| Compound | Symmetry | Case | experiment | Method | Result |
|---|---|---|---|---|---|
| CoMn2TcO6 | P2_1/c, #14 | - | - | r²SCAN+U | largest atomic moment 3.53 μB; magnetisation 0.88 T; size of the spin polarisation at Fermi level 100 %; lead of parallel spins over the best other order -37 meV per magnetic atom |
| alpha-cesium chloride | Pm-3m, #221 | - | volume = 34.84 Å³/atom (diffraction) | r2SCAN meta-GGA | volume 35 Å³ per atom |
| LuSiF7 | P2_1, #4 | - | - | r2SCAN meta-GGA | formation energy -3.8 eV per atom |
| NaScHfO4 | Amm2, #38 | - | - | r2SCAN meta-GGA | volume 12 Å³ per atom |
| O3-potassium chromium disulfide | - | share: 18 | - | HSE06 with 18% exact exchange | band gap by HSE06 with 18% exact exchange 2.21 eV |
| FeAlTa2O8 | P2/m, #10 | - | - | r²SCAN+U | magnetic moment 0.0 μB per atom |
| LuHfF7 | Imm2, #44 | - | - | r2SCAN meta-GGA | density 5.91 g/cm³; energy above competing phases 56 meV/atom; cohesive energy 6.03 eV/atom |
| CaGeF6 | P-31c | - | - | r2SCAN meta-GGA | formation energy -3.3 eV per atom |